| Crystal | Space group | Case | Method | Remark | Result | experiment |
|---|---|---|---|---|---|---|
| orthorhombic SrMn3O4 | Cmmm | - | DFT-PBEsol | - | longitudinal wave velocity of the polycrystalline aggregate 5.601 km/s; isotropic aggregate VS 3.330 km/s; elastic Debye temperature θD 468.6 K | - |
| monoclinic ordered ZnSe0.5Te0.5 | Cm | - | PET-OMat-S (machine-learned potential) | - | V/N 26.6 Å³ per atom | - |
| tetragonal Sc2Ti2BiSb | I4mm | - | PET-MAD-S 1.6 (machine-learned potential) | - | VRH shear modulus G 33.67 GPa; polycrystalline Young's modulus (Hill) 87.31 GPa; elastic tensor component C11 91.76 GPa; elastic tensor component C12 54.33 GPa; elastic tensor component C13 55.19 GPa; elastic tensor component C33 144.2 GPa | - |
| tetragonal Pd2AuSn | P4/mmm | - | TM | - | density of states within about 0.2 eV of the Fermi energy 0.609 states/eV per atom; avg. Fermi velocity vF 4.629 10⁵ m/s | - |
| cubic Cr3Co | Pm-3n | - | DFT-r2SCAN | doubtful | mL (most magnetic element) 0.062 Bohr magnetons | - |
| monoclinic Cd3ZnS2Te2 | Pm | - | DFT-HSE06 | - | formation energy per atom -0.65 eV per atom | - |
| hexagonal SrPtNi4 | P-6m2 | - | DFT-r2SCAN | doubtful | formation energy per atom -0.13 eV per atom | - |
| tetragonal TaOF2 | P4/mmm | - | AM05 | - | formation energy per atom -2.67 eV per atom | - |
| orthorhombic Cd4SeSPo2 | Aem2 | - | DFT-r2SCAN | - | V/N 32.2 Å³ per atom | - |
| SrLaBiZrO6 | R3 | - | DFT-PBEsol | - | computed lowest direct band-gap energy E_dir 3.444 eV | - |
| tetragonal NiBiNO | P4/nmm | at 3 GPa | DFT-PBEsol | - | density of states within about 0.2 eV of the Fermi energy 0.253 states/eV per atom | - |
| triclinic Zn4Si3GeO12 | P-1 | at 5 GPa | DFT-HSE06 | - | computed lowest direct band-gap energy E_dir 5.537 eV | - |
| trigonal Bi2Se3 | P-3m1 | - | DFT-r2SCAN | doubtful: it includes the strain energy of another functional's geometry | formation energy per atom -0.42 eV per atom | Bi2Se3 (R-3m): formation enthalpy -140.2 kJ/mol |
| monoclinic Ba3Sr3Ir3Al2Ga | Cm | -1.6% strain applied along the [010] axis | DFT-PBEsol | - | computed VBM–CBM gap 0.00 eV | - |
| MgMnSe2 | P-4m2 | - | DFT-HSE06 | - | computed VBM–CBM gap 2.54 eV | - |
| cubic CuF2 | Pa-3 | - | BEEF-vdW | - | net magnetic moment μ 0.33 Bohr magnetons per atom | - |
| cubic YbPt | Pm-3m | - | MS0 | - | V/N 18.8 Å³ per atom | YbPt (Pnma): volume 20.63 Å³/atom (diffraction) |
| cubic Rb2LiBiF6 | Fm-3m | - | DFT-PBEsol | - | V/N 16.3 Å³ per atom | - |
| Ru2PtPdNi4 | Pmm2 | - | DFT-PBEsol | - | formation energy per atom 0.16 eV per atom | - |
| hexagonal NbB2 | - | +2.4% (10-10) biaxial strain | SG4 | - | density of states within about 0.2 eV of the Fermi energy 0.363 states/eV per atom; avg. Fermi velocity vF 7.843 10⁵ m/s; strain energy per atom 20.25 meV atom⁻¹; average of the two in-plane principal stresses (tension taken as positive) 14.44 GPa | - |
| monoclinic Na2Se5 | C2/m | sheared by +1.5% between the [001] and [010] axes | DFT-r2SCAN | - | median photon energy hν for optical transitions 2.714 eV; strain energy per atom 0.063 meV atom⁻¹; τ 0.058 GPa | - |
| monoclinic In4GaAlAs6 | Cm | - | PET-MAD-S 1.6+D3(BJ) (machine-learned potential) | - | K0 61 GPa | - |
| monoclinic AlNbO4 | - | +0.8% strain applied along the [010] axis | DFT-r2SCAN | - | maximum distance from Al to its first-shell neighbors 1.962 Å; mean ε_trans -0.204 % | - |
| rhombohedral Ge7S2SeTe4 | R3m | - | SevenNet-l3i5 (machine-learned potential) | without LO-TO splitting | highest phonon wavenumber at q = 0 (without LO–TO splitting) 238 1/cm | - |